Q: What does r2SCAN give for PbTh (space group #194)?
A: The formation energy from the elements is -0.29 eV atom⁻¹.

Task: estimate the PBE result for InPd₉ (space group #5).
Answer: formation energy from the elements -0.16 eV atom⁻¹
In the lab, Pd0.9In0.1 (alloy, Fm-3m) shows a formation enthalpy of -22.61 kJ/mol (320 K, liquid-tin solution calorimetry).

Task: estimate the r2SCAN+U+rVV10 result for MoFeCl₆ (space group #148).
Answer: formation energy from the elements -1.12 eV atom⁻¹

Q: What does r2SCAN give for NaSmAu4 (space group F-43m)?
A: The formation energy from the elements is -0.53 eV atom⁻¹.

Q: What does r2SCAN give for Co₂MnScGe₂ (space group #31)?
A: The formation energy from the elements is -0.44 eV atom⁻¹.

Q: What does r2SCAN+D4 give for P2O2F4 (space group P21)?
A: The formation energy from the elements is -2.42 eV atom⁻¹.

Q: What does r2SCAN+U give for FeMnO₃ (space group #15)?
A: The formation energy from the elements is -1.76 eV atom⁻¹.

Task: estimate the r2SCAN+rVV10 result for AuNa₃K₂O₄ (space group #12).
Answer: formation energy from the elements -1.25 eV atom⁻¹

Q: What does r2SCAN give for Ir₂ThB₂ (space group #180)?
A: The formation energy from the elements is -0.77 eV atom⁻¹.

Q: What does r2SCAN+rVV10 give for kyawthuite (BiSbO4) (space group C2/c)?
A: The formation energy from the elements is -1.59 eV atom⁻¹.

Q: What does PBE give for siegenite (CoNi₂S₄)?
A: The formation energy from the elements is -0.39 eV atom⁻¹.

Task: estimate the r2SCAN result for BaCsSF (space group #129).
Answer: formation energy from the elements -2.60 eV atom⁻¹

Task: estimate the PBE result for Co₃ZrSi₆ (space group #63) (nonmagnetic calculation).
Answer: formation energy from the elements -0.56 eV atom⁻¹

Task: estimate the r2SCAN result for AlOsU (space group #63).
Answer: formation energy from the elements -0.40 eV atom⁻¹

Task: estimate the r2SCAN result for Pt₂HfTh (space group #11) (nonmagnetic calculation).
Answer: formation energy from the elements -1.24 eV atom⁻¹

Q: What does PBE give for Al₆Pt₇Er₄ (space group #229)?
A: The formation energy from the elements is -1.13 eV atom⁻¹.